First-principles data

With rev-vdW-DF2, we obtain for SnCl4 in P-43m a Poisson's ratio (Hill average) of 0.219.
With r2SCAN meta-GGA, we obtain for Li3SbS4 (lithium thioantimonate) in P-43m, no. 215 a Poisson's ratio (Hill average) of 0.243, a longitudinal speed of sound in a polycrystal of 3.025 km/s, a transverse speed of sound in a polycrystal of 1.762 km/s and an elastic Debye temperature of 189.4 K.
With DFT (PBE), we obtain for RbAu (rubidium auride) in Pm-3m, no. 221 a Poisson's ratio (Hill average) of 0.207, a longitudinal speed of sound in a polycrystal of 1.759 km/s, a transverse speed of sound in a polycrystal of 1.069 km/s and an elastic Debye temperature of 106.6 K.
Experimentally, BAs (F-43m) has a Poisson's ratio of 0.22 (cubic), a microindentation hardness of 19 GPa (sphalerite, approximate value) and a Debye temperature of 800 K (zincblende). Calculations on cubic BAs in F-43m with PBE+D3 yield a Poisson's ratio (Hill average) of 0.141, a Vickers hardness (empirical estimate) of 19.23 GPa, a longitudinal speed of sound in a polycrystal of 7.666 km/s, a transverse speed of sound in a polycrystal of 4.957 km/s and an elastic Debye temperature of 676.2 K.
Calculations on Mg3Sb in Pm-3m, no. 221 with DFT (PBEsol) yield a Poisson's ratio (Hill average) of 0.322, a longitudinal speed of sound in a polycrystal of 4.370 km/s, a transverse speed of sound in a polycrystal of 2.238 km/s and an elastic Debye temperature of 265.1 K.
With rVV10, we obtain for Mo3TaC4 in Pm-3m, no. 221 a Poisson's ratio (Hill average) of 0.277, a longitudinal speed of sound in a polycrystal of 7.336 km/s, a transverse speed of sound in a polycrystal of 4.077 km/s and an elastic Debye temperature of 611.0 K.
Experiment gives AgBr (Fm-3m) a Poisson's ratio of 0.401 (isotropic-solid value), a longitudinal speed of sound of 2.9 km/s and a Debye temperature of 150 K. Calculations on rock-salt AgBr in Fm-3m with r2SCAN meta-GGA yield a Poisson's ratio (Hill average) of 0.399, a longitudinal speed of sound in a polycrystal of 3.033 km/s, a transverse speed of sound in a polycrystal of 1.246 km/s and an elastic Debye temperature of 145.2 K.
In the lab, AgCl (Fm-3m) shows a Poisson's ratio of 0.414 (isotropic average of measured elastic constants) and a Debye temperature of 180 K (calorimetric, fit at T near theta/2). In the lab, AgCl (rock salt, Fm-3m) shows a longitudinal speed of sound of 3.114 km/s (295 K, Hill average of single-crystal elastic constants, ultrasonic pulse) and a transverse speed of sound of 1.194 km/s (293 K, Hill average of single-crystal constants, ultrasonic pulse). Calculations on zinc-blende silver(I) chloride with GFN1-xTB (tight binding) yield a Poisson's ratio (Hill average) of 0.436, a longitudinal speed of sound in a polycrystal of 3.363 km/s, a transverse speed of sound in a polycrystal of 1.129 km/s and an elastic Debye temperature of 126.4 K.